DFT results

## HfRhPtIn (space group #119)
PBEsol results
formation energy from the elements: -0.80 eV per atom

## Ag$_{3}$BiS$_{4}$ (space group #121)
r2SCAN results
a-axis lattice constant: 5.843 angstrom
c: 11.69 angstrom
volumetric mass density: 5.500 g/cm³
mean distance to the closest neighbouring atom: 2.524 angstrom

## Al$_{2}$Cu$_{3}$Ge (space group #166)
HSE06 results
density of states within about 0.2 eV of the Fermi energy: 0.287 states/eV per atom

## ordered Hf$_{0.5}$Zr$_{0.5}$B (space group #38)
r2SCAN results
volume: 13.2 Å³/atom

## CsRb$_{3}$Mg$_{4}$Bi$_{4}$ (space group #107)
r2SCAN results
formation energy from the elements: -0.62 eV per atom

## NbSi (space group P213)
r2SCAN results
volume: 16.0 Å³/atom

## AgCu2I4 (space group I-4)
r2SCAN results
volume: 32.5 Å³/atom

## Cu$_{2}$Ga$_{2}$STe$_{3}$ (space group #5)
r2SCAN results
remark: without LO-TO splitting
highest optical phonon frequency at Γ: 301 1/cm

## CsLiTe (space group P4/nmm)
PBEsol results
theoretical min. direct gap: 2.260 eV

## CsRbLiInH$_{6}$ (space group #156), +0.8% biaxial strain in the (0001) plane
HISS+SOC results
theoretical min. direct gap: 3.046 eV

## AcSBr (space group #129), -2.4% uniaxial strain along [001]
r2SCAN results
average transverse strain: 0.510 %

## HfVTi2N4 (space group Pmmm)
PBEsol results
volume: 9.7 Å³/atom

## CdZr$_{3}$N$_{4}$ (space group #139)
MACE-MPA-0 (machine-learned potential) results
lowest q = 0 optical phonon frequency ν$_{opt}$ (minus sign if imaginary): 79.50 1/cm

## LuInB$_{2}$O$_{6}$ (space group #148)
PBEsol results
static ε$_{r}$: 11.3

## ellisite (Tl3AsS3) (space group R3m)
HSE06 results
theoretical min. direct gap: 1.764 eV

## bismuth niobate (space group #15), -2% biaxial strain in the (001) plane
MACE-MPA-0 (machine-learned potential) results
remark: without LO-TO splitting
highest optical phonon frequency at Γ: 715 1/cm
observed: unstrained BiNbO4 (Pnna): highest zone-centre phonon 894 cm⁻¹ (powder, Raman scattering at room temperature)

## Na2ZrO3 (space group Cmmm)
LDA results
lowest q = 0 optical phonon frequency ν$_{opt}$ (minus sign if imaginary): 126.6 1/cm

## RbKAu2SeS (space group Amm2), -1% biaxial strain in the (001) plane
r2SCAN results
strain energy E$_{s}$: 0.578 meV/atom
avg. in-plane stress (+ = tension): -0.324 GPa

## CsLaSe$_{2}$ (space group #164)
r2SCAN results
formation energy from the elements: -2.06 eV per atom

## Cd$_{3}$SbBr$_{2}$Cl (space group #6)
HSE06 results
volumetric mass density: 3.998 g/cm³
mean distance to the closest neighbouring atom: 2.652 angstrom
a-axis lattice constant: 7.510 angstrom
unit cell dimension b: 4.713 angstrom
conventional unit cell angle β: 92.88 degrees
mean interatomic distance between bromine and its 2 nearest neighbouring atoms: 2.813 angstrom

## Pb$_{2}$BiNbO$_{6}$ (space group #123)
HSE06 results
density of states within about 0.2 eV of the Fermi energy: 0.124 states/eV per atom

## ordered SrS$_{0.25}$Se$_{0.75}$ (space group #166)
PBEsol results
lowest q = 0 optical phonon frequency ν$_{opt}$ (minus sign if imaginary): 62.85 1/cm
directionally averaged lattice thermal conductivity κ$_{L}$ at 300 K: 7.406 W/m·K
phonon thermal conductivity perpendicular to the c-axis at 300 K: 7.540 W/m·K
κ$_{L}$ along the c axis at 300 K: 7.138 W/m·K
isotopically pure lattice thermal conductivity κ$_{pure}$ at 300 K, averaged over x, y and z: 7.626 W/m·K

## Zr$_{2}$PtS$_{6}$ (space group #164)
HSE06+D3 results
remark: without LO-TO splitting
highest optical phonon frequency at Γ: 374 1/cm

## LaPdSb (space group F-43m)
rSCAN results
hole effective mass (harmonic mean over directions): 0.175 m_0

## Ta$_{3}$NbRh$_{4}$In$_{2}$ (space group #38), +0.8% biaxial strain in the (010) plane
r2SCAN+rVV10 results
density of states within about 0.2 eV of the Fermi energy: 0.697 states/eV per atom

## Rb$_{2}$PdAsP (space group #11), -1.2% biaxial strain in the (001) plane
r2SCAN results
remark: doubtful
static ε$_{r}$: 10.8

## YCuMnGe$_{2}$ (space group #119), -1.5% uniaxial strain along [110]
PBEsol results
lowest q = 0 optical phonon frequency ν$_{opt}$ (minus sign if imaginary): 108.5 1/cm

## Sc$_{4}$TiO$_{8}$ (space group #12), +0.75% biaxial strain in the (010) plane
MACE-MPA-0 (machine-learned potential) results
strain energy E$_{s}$: 1.028 meV/atom
avg. in-plane stress (+ = tension): 1.720 GPa

## PtPdAl$_{2}$ (space group #225)
RPA@r2SCAN results
formation energy from the elements: -0.96 eV per atom

## MgYCu$_{2}$ (space group #123)
PBEsol results
elastic stiffness coefficient c$_{13}$: 56.26 GPa
elastic stiffness coefficient c$_{33}$: 117.0 GPa
elastic stiffness coefficient c$_{44}$: 33.20 GPa
polarization-averaged intraband plasma energy: 5.524 eV
free-carrier plasma energy in the ab plane: 5.502 eV
c-axis unscreened plasma energy: 5.567 eV

## InGa$_{2}$NAs$_{2}$ (space group #44), +3.38% shear strain between [100] and [001]
PET-OMAD-S (machine-learned potential) results
lowest q = 0 optical phonon frequency ν$_{opt}$ (minus sign if imaginary): 56.73 1/cm

## Nb$_{5}$VMo$_{2}$ (space group #5)
PBEsol results
longitudinal sound speed in the polycrystalline material: 5.463 km s⁻¹
polycrystalline shear wave velocity: 2.304 km s⁻¹
Θ$_{D}$ (elastic): 305.4 K